Computed values

| Compound | Space group | System | Functional | Remark | Volume [Å³/atom] | measured |
|---|---|---|---|---|---|---|
| ordered AgZnAl0.5Ga0.5S3 | P1 | - | r²SCAN50 | - | 20.7 | - |
| Ir3Si | I4/mcm | - | DFT (PBEsol) | - | 13.6 | - |
| ordered LaAs0.75Sb0.25 | Cmmm | - | DFT (PBEsol) | - | 29.7 | - |
| ordered AlP0.8As0.2 | Imm2 | - | GFN1-xTB (tight binding) | - | 21.5 | - |
| PbSn4GeS2Te4 | Cm | - | r2SCAN meta-GGA | - | 30.3 | - |
| CuAg2C3N3S3 | Cm | - | HSE12s | - | 21.7 | - |
| GaNi4Nb | P-1 | - | BEEF-vdW | - | 12.7 | - |
| Ti2ZrS3Se3 | P3m1 | - | rVV10 | - | 22.1 | - |
| beta-magnesium silver antimonide | - | +0.75% biaxial strain in the (100) plane | HSE06 hybrid DFT | - | 22.5 | unstrained MgAgSb (I-4c2): volume 22.27 Å³/atom (diffraction) |
| LaIBr2 | Cmc21 | - | HSE06+D3(BJ) | - | 32.6 | - |
| alpha-beryllium sulfate | - | at 3 GPa | AM05 | - | 11.1 | BeSO4 (I-4) at ambient pressure: volume 11.59 Å³/atom (diffraction) |
| Li7Sb | P-6m2 | - | DFT-LDA | - | 17.7 | - |
| Rh3Ru5 | Amm2 | - | HSEsol | - | 13.0 | - |
| ordered CaIn0.5Ga0.5N | P4mm | - | r2SCAN meta-GGA | - | 17.0 | - |
| AuFe4Ti | F-43m | - | MACE-MPA-0 (machine-learned potential) | - | 13.3 | - |
| AlTiRu | I4mm | - | HISS | - | 14.4 | - |
| Pd2ScLi | P4/mmm | - | DFT-LDA | - | 14.5 | - |
| MnCo | Pm-3m | - | DFT (PBEsol) | - | 11.1 | - |
| PtTe2 | P-3m1 | +1% uniaxial strain along [11-20] | r2SCAN meta-GGA | - | 26.1 | unstrained PtTe2 (P-3m1): volume 24.43 Å³/atom (diffraction) |
| ordered PbSe0.5Te0.25S0.25 | Cm | - | GAM | - | 34.2 | - |
| HfTiP | P-62m | - | HSE12 | - | 15.8 | - |
| Ga2Se3S2 | Cm | - | rVV10 | - | 24.3 | - |
| CdTi2C MAX phase | - | - | rSCAN | - | 14.9 | - |
| RhMoZrHf | P4mm | - | DFT (PBEsol) | - | 17.4 | - |
| TiSnTe6 | Pm | - | rev-vdW-DF2 | - | 30.8 | - |
| SnCd4Te5 | Immm | - | DFT-LDA | - | 27.2 | - |
| IrAsTe | Pmn21 | -1% biaxial strain in the (100) plane | DFT-LDA | - | 20.1 | - |
| Mg4BeS4Te | R3m | - | r2SCAN meta-GGA | - | 23.0 | - |
| CuCo2SrO4 | P4/mmm | - | HSE06 hybrid DFT | doubtful: the cell isn't fully relaxed | 13.9 | - |
| CaCu2Sn2 | C2/m | -1% uniaxial strain along [001] | r2SCAN meta-GGA | - | 21.1 | - |
| La2NiP2 | I4/mmm | +3% biaxial strain in the (100) plane | HSE06 hybrid DFT | - | 26.0 | - |
| ZnHgCdSe3 | Imm2 | - | PET-OMAD-S (machine-learned potential) | - | 26.3 | - |